Simulation summary

We ran HISS on Ga₆N₂P₃As (P3m1) ((0001)-plane biaxial strain: +2%) and found that its cell volume per atom is 17.8 Å³ per atom.
We ran r²SCAN on HfZrSiGeO₈ (I4̄m2) and found that its εs is 13.3.
We ran HSE06 on Te (P3₁21) (+1% [0001] uniaxial strain) and found that its lattice parameter along the a axis is 4.634 Å, its lattice constant c is 5.863 Å, its theoretical density is 5.829 g/cm³, its average nearest-neighbour interatomic distance is 2.800 Å, its minimum first-shell distance around Te is 2.800 Å and its longest center-to-vertex distance in the Te coordination polyhedron is 2.800 Å. When unstrained Te (A8, P3121) is measured, the density is 6.23 g/cm³ (X-ray). When unstrained Te (trigonal, P3121) is measured, a = 4.46 Å.
When Au₂In₂S₃Se (C2) is calculated with GGA-PBEsol, the conduction-band effective mass is 0.40 m₀.
We ran r²SCAN on TaW₃Nb₂ (Cmm2) (using the TaW₃Mo₂ cell parameters) and found that its electron-phonon coupling strength λ is 0.488 and its mean free path le of conduction electrons at room temperature is 9.111 nm.
We ran HSE06 on Ag₃PS₄ (Pmn2₁) ((001)-plane biaxial strain: +1.5%) and found that its computed min. direct gap is 2.187 eV, its energy relative to the unstrained structure is 2.229 meV atom⁻¹ and its mean in-plane stress (negative in compression) is 1.090 GPa. As measured, unstrained Ag3PS4 (Pmn21) has a band gap of 2.43 eV (powder, diffuse reflectance).
We ran rMGGAC on HgIn₂Se₂Te₂ (C2) and found that its conduction-band effective mass is 0.18 m₀.
When ReO3-type CaZrF₆ ((001)-plane biaxial strain: +2.4%, cell clamped out of plane) is calculated with r²SCAN, the lowest optical-branch frequency at the BZ center (negative for an imaginary mode) is 56.87 cm⁻¹, the ⟨ε∞⟩ is 1.870, the orientationally averaged refractive index in the long-wavelength limit is 1.367 and the birefringence Δn (ne − no) is 0.000.
We ran MACE-MPA-0 (machine-learned potential) on Hf₂TiNbN₄ (P3m1) and found that its polycrystalline shear modulus in the Voigt-Reuss-Hill approximation is 165.8 GPa, its E_VRH is 416.8 GPa, its elastic tensor component C11 is 534.9 GPa, its elastic tensor component C12 is 172.9 GPa, its elastic tensor component C13 is 161.1 GPa and its elastic tensor component C33 is 511.9 GPa.
When Y₂VPO₈ (I4̄m2) is calculated with GGA-PBEsol, the enthalpy of formation is -3.14 eV per atom.
When Sb₂S₂Se (R3̄m) (at 1 gigapascals) is calculated with r²SCAN+D3(BJ), the cell volume per atom is 24.5 Å³ per atom.
We ran rev-vdW-DF2+SOC on HfZrMn4 (F-43m) and found that its net magnetization is 0.45 μB per atom.
When SrZrO₃ (C2/m) is calculated with GGA-PBEsol, the cell volume per atom is 15.1 Å³ per atom. Experimentally, SrZrO3 (Pnma) has a volume of 13.79 Å³/atom (diffraction).
We ran HISS on TiCrN (P4/nmm) and found that its DOS within ~0.2 eV of EF is 0.341 states/eV per atom.
We ran r²SCAN on VPt (Cmmm) and found that its DOS within ~0.2 eV of EF is 0.866 states/eV per atom and its ⟨vF⟩ is 3.096 10⁵ m/s.
We ran r²SCAN on Pb₂AlTaO₆ (Fm3̄m) (at 3 gigapascals) and found that its computed min. direct gap is 3.212 eV.
We ran GGA-PBEsol on Mo₂RhIr (Pmmm) (remark: without LO-TO splitting) and found that its maximum zone-center phonon frequency (no LO-TO splitting) is 222 cm⁻¹.
We ran r²SCAN+rVV10+SOC on AcZn₂VN₄ (I4̄2m) and found that its enthalpy of formation is -0.89 eV per atom.
We ran r²SCAN on BaMgCu₂Si₂ (P3̄m1) and found that its DOS within ~0.2 eV of EF is 0.459 states/eV per atom, its direction-averaged ωp is 4.567 eV, its in-plane Drude plasma frequency is 4.945 eV, its free-carrier plasma energy in the c direction is 3.698 eV, its ⟨ρλ⟩ (orientational average) is 14.23 10⁻¹⁶ Ω m² and its ρλ figure of merit for basal-plane transport is 12.52 10⁻¹⁶ Ω m².
When AlB₂N₂P (I4̄m2) is calculated with PBE0, the computed min. direct gap is 3.060 eV.
We ran HSE06 on TiRh₄Al₃ (P4/mmm) and found that its cell volume per atom is 13.5 Å³ per atom.
We ran BEEF-vdW on Sr3InO (Pm-3m) (remark: without LO-TO splitting) and found that its maximum zone-center phonon frequency (no LO-TO splitting) is 215 cm⁻¹.
We ran GGA-PBEsol on ZrNi₂B₂ (I4/mmm) and found that its enthalpy of formation is -0.70 eV per atom.
When Ti₂Ag (I4/mmm) is calculated with GGA-PBEsol, the intrinsic resistivity at 300 K is 25.1 μΩ·cm.
When ordered CuS₀.₅Te₀.₅ (I4̄2d) is calculated with GGA-PBEsol, the DOS within ~0.2 eV of EF is 0.652 states/eV per atom, the polycrystalline shear modulus in the Voigt-Reuss-Hill approximation is 7.79 GPa, the E_VRH is 22.63 GPa, the elastic tensor component C11 is 82.97 GPa, the elastic tensor component C12 is 76.96 GPa and the elastic tensor component C13 is 77.73 GPa.
We ran WC on YPd (Cmcm) (-2.4% uniaxial strain along [010]) and found that its DOS within ~0.2 eV of EF is 0.662 states/eV per atom and its ⟨vF⟩ is 4.783 10⁵ m/s.
When KLiGeF₆ (P312) is calculated with GGA-PBEsol, the conduction-band effective mass is 0.75 m₀.
We ran r²SCAN+SOC on Ba₂Ra₄As₃I₃ (P1̄) (remark: doubtful: it includes the strain energy of another functional's geometry) and found that its enthalpy of formation is -1.73 eV per atom.
When HfSnS2Se2 (Cm) is calculated with rVV10, the DOS within ~0.2 eV of EF is 0.226 states/eV per atom, the polycrystalline shear modulus in the Voigt-Reuss-Hill approximation is 15.31 GPa, the E_VRH is 39.43 GPa and the Poisson's ratio (Hill) is 0.288.
We ran rev-vdW-DF2 on AlSiO3 (P-31m) and found that its computed band gap Eg is 5.32 eV.
When Ni₂CuIn (I4/mmm) is calculated with r²SCAN+rVV10, the DOS within ~0.2 eV of EF is 0.349 states/eV per atom and the ⟨vF⟩ is 6.852 10⁵ m/s.
When Ti₂Sn (P6₃/mmc) is calculated with HSE06, the DOS within ~0.2 eV of EF is 0.133 states/eV per atom.